Calculated properties

Within r2SCAN, CsLiTeBr₄Cl₂ (C2, No. 5) (8 GPa) is found to have a V/N of 25 Å3/atom.

Within r2SCAN+D3(BJ), GaAs₅Se₆Te₃ (P3m1, No. 156) ((0001) plane strained biaxially by -1.5%) is found to have a V/N of 24 Å3/atom.

K₂CaTa₂O₇ (I4/mmm, No. 139) was studied in PBEsol, where its V/N equals 14 Å3/atom.

Na2SnF6 (P-31m) was studied in PBEsol, where its V/N equals 14 Å3/atom.

Within CHGNet 0.3.0 (machine-learned potential), NaNCO (R3m, No. 160) (12 GPa) is found to have a V/N of 11 Å3/atom. In experiments on NaNCO (R3m) at ambient pressure, the volume is 13.93 Å³/atom (diffraction).

Within PBEsol, Cd₄HgZnSe₆ (P3m1, No. 156) is found to have a V/N of 27 Å3/atom.

Mn3Fe2Co2 (Fmmm) (at 6 GPa) was studied in MEAM (force field) (remark: doubtful: it relaxed to a cell whose proportions differ from the given one's by over 8%), where its V/N equals 11 Å3/atom.

Within PET-OMat-S (machine-learned potential), NiCuAl4 (P3m1) (-2% biaxial strain in the (10-10) plane) is found to have a V/N of 14 Å3/atom.

Al₂TaNbO₈ (Cm, No. 8) was studied in PBEsol, where its V/N equals 12 Å3/atom.

CaMgTi₄O₁₀ (Amm2, No. 38) (-0.5% [001] uniaxial strain) was studied in HSE06, where its V/N equals 14 Å3/atom.

Mn₃Ge (P6₃/mmc, No. 194) was studied in SOGGA, where its V/N equals 11 Å3/atom.

Within EAM (force field), Fe₇Pt (I4/mmm, No. 139) is found to have a V/N of 12 Å3/atom.

Within MEAM (force field), Fe₅CoNi₂ (I4/mmm, No. 139) ((001) plane strained biaxially by +2%) is found to have a V/N of 12 Å3/atom.

Ga₄Al₂PSb₅ (P3m1, No. 156) (+0.75% [11̄00] uniaxial strain) was studied in r2SCAN, where its V/N equals 28 Å3/atom.

Within PET-OMat-S (machine-learned potential), LuVF₆ (Fm3̄m, No. 225) is found to have a V/N of 17 Å3/atom.

Within LDA, AuCu2Al (P4/mmm) is found to have a V/N of 13 Å3/atom.

BaFePdP₂ (F222, No. 22) was studied in PBEsol, where its V/N equals 19 Å3/atom.

Within MACE-MPA-0 (machine-learned potential), Hf₆IrCo (I4/mmm, No. 139) is found to have a V/N of 19 Å3/atom.

Within PET-OMat-S (machine-learned potential), Cu₂NiSn (R3m, No. 160) (2.5 GPa) is found to have a V/N of 14 Å3/atom. Experiment gives Cu2NiSn (Fm-3m) at ambient pressure a volume of 13.26 Å³/atom (diffraction).

SrPbMo₂O₈ (I4̄, No. 82) was studied in PBEsol, where its V/N equals 15 Å3/atom.

Sr₂PtAuIn₁₂ (I4/mmm, No. 139) was studied in vdW-DF-C09, where its V/N equals 26 Å3/atom.

CsPbBr3 (I4/mcm) was studied in HSE06, where its V/N equals 41 Å3/atom. Measurements on CsPbBr3 (Pnma) find a volume of 39.83 Å³/atom (diffraction).

Within r2SCAN, Ni₃Ag₆InSb (Cm, No. 8) is found to have a V/N of 16 Å3/atom.

Within PBEsol, PtCd₄ (Ccce, No. 68) (remark: doubtful) is found to have a V/N of 23 Å3/atom.

Mn₃Co₄Al (Cmmm, No. 65) ((001) plane strained biaxially by +2.25%) was studied in PBEsol, where its V/N equals 11 Å3/atom.

LuAgTeSe (P2/m, No. 10) was studied in PBEsol, where its V/N equals 25 Å3/atom.

Within SCAN, Cd₃SeTe₂ (P3̄m1, No. 164) is found to have a V/N of 26 Å3/atom.

TaNi₂B₄ (Immm, No. 71) was studied in PET-MAD-S 1.6 (machine-learned potential), where its V/N equals 8 Å3/atom.

Within r2SCAN, FeSeO4 (Cmcm) (remark: not the ground state) is found to have a V/N of 12 Å3/atom.

HfTiSi₄C₆ (Cm, No. 8) was studied in r2SCAN, where its V/N equals 12 Å3/atom.

Ti₄C₂PSe (P6̄m2, No. 187) was studied in BEEF-vdW, where its V/N equals 13 Å3/atom.

Within rev-vdW-DF2, Hf2NbTe6 (P-31m) (P-31m order with 33% unlike pairs) is found to have a V/N of 28 Å3/atom.